## wurtzite lithium bromide (P63mc)
GW (G0W0 from PBE) results
calculated smallest direct gap: 7.570 eV
measured: LiBr (NaCl structure, Fm-3m): band gap 7.6 eV

## Sn2Hf2S7Te (Cm), at 2 GPa
HSE06 results
calculated smallest direct gap: 0.557 eV

## hafnium diselenide (P21/c)
LAK results
calculated band gap: 1.03 eV
measured: HfSe2 (1T): band gap 1.1 eV (indirect)

## Ge2SiN4 (I-42d), -0.75% biaxial strain in the (100) plane
HSE06@PBE results
calculated band gap: 4.19 eV

## TiCdSb2 (P3m1)
MACE-MPA-0 (machine-learned potential) results
remark: doubtful: it relaxed to a cell whose proportions differ from the given one's by over 8%
formation energy: 0.03 eV/atom

## TiZr2HfO8 (I-4), +1.5% biaxial strain in the (110) plane
PBE results
energy relative to the unstrained cell: 0.843 meV/atom
mean in-plane stress, positive in tension: 0.704 GPa

## orthorhombic lead chloride, +0.75% biaxial strain in the (010) plane
PBEsol results
remark: doubtful
mean electron effective mass: 0.58 m_e

## WZrN2 (P-6m2)
PET-OMat-S (machine-learned potential) results
volume: 12.9 Å³/atom

## ZnMg2O3 (P-3m1), +0.75% biaxial strain in the (0001) plane
HSE06@PBE results
calculated band gap: 4.90 eV

## Ga3In5S8 (P3m1)
r2SCAN+D3(BJ) results
density: 4.416 g/cm³
mean distance to the nearest neighbour: 2.452 Å
lattice constant a: 3.753 Å
lattice constant c: 32.05 Å
mean distance from the S site to its 3 nearest neighbours: 2.452 Å

## In7PAs5Sb (R3m)
PET-OMAD-S (machine-learned potential) results
lowest optical phonon at the zone centre (negative if imaginary): 23.10 cm⁻¹

## silver iodide (F-43m), -1.5% biaxial strain in the (001) plane
PET-OMAD-S (machine-learned potential) results
energy relative to the unstrained cell: 0.632 meV/atom
mean in-plane stress, positive in tension: -0.212 GPa

## ZrHfMg2O6 (P4/mmm)
SevenNet-l3i5+D3(BJ) (machine-learned potential) results
lowest optical phonon at the zone centre (negative if imaginary): -286.7 cm⁻¹

## Ru3FeNi4 (R-3m), at 7.5 GPa
LAK results
net magnetic moment: 1.01 μB/atom

## Ga2In2PSbAs2 (C2), +1.5% uniaxial strain along [010], other dimensions held
PBE results
energy relative to the unstrained cell: 1.452 meV/atom
uniaxial stress, positive in tension: 1.209 GPa

## γ-GaSe (R3m), -2% biaxial strain in the (0001) plane
PBE+D3(BJ) results
calculated band gap: 1.17 eV
measured: unstrained GaSe (R3m): band gap 2.01 eV (295 K, photoluminescence peak)

## Ni3Ir3Mn2 (P4mm)
PBEsol results
formation energy: -0.10 eV/atom

## BaSrZr2O6 (P4/mmm), +1.5% biaxial strain in the (001) plane, other dimensions held
PBEsol results
remark: doubtful
hole mass (harmonic mean over directions): 1.250 m_e

## SnFe2PbO6 (R3), -0.8% uniaxial strain along [0001]
PET-OMat-S (machine-learned potential) results
volume: 12.5 Å³/atom

## silica (Pccn)
r2SCAN results
longest distance from Si to its first shell of neighbours: 1.621 Å

## NiSnBr4, 2D slab
HSE03 results
calculated band gap: 1.83 eV

## AlCsSiO4 (P63)
LDA results
calculated smallest direct gap: 4.497 eV

## Na6CS (P-6m2)
PET-OMat-S (machine-learned potential) results
volume: 21.9 Å³/atom

## AgWO3 (Pm-3m)
PBEsol results
remark: without LO-TO splitting
highest zone-center phonon frequency: 632 cm-1

## SnHfS3Se (P3m1)
GW (G0W0 from LDA) results
calculated band gap: 1.05 eV

## ZnCdO2 (P-4m2)
CHGNet 0.3.0 (machine-learned potential) results
volume: 14.6 Å³/atom

## Li4Cl3Br (C2/m), -1.2% biaxial strain in the (010) plane
PBE results
remark: doubtful
hole mass (harmonic mean over directions): 1.152 m_e

## ZnFe2K2O4 (C2/c)
r2SCAN results
largest spin moment on one atom: 3.480 μB

## MoW2Si6 (C222), -1% biaxial strain in the (010) plane
PBEsol results
longest distance from Mo to its first shell of neighbours: 2.690 Å
strain normal to the (010) plane: 0.542 %

## Sc2GaN3 (P-3m1)
r2SCAN results
remark: without LO-TO splitting
highest zone-center phonon frequency: 667 cm-1

## ZnMn6GeC2 (P4/mmm)
PET-OMat-S (machine-learned potential) results
formation energy: -0.13 eV/atom

## Ag2MnN2 (P-3m1)
LDA (VWN) results
calculated band gap: 0.00 eV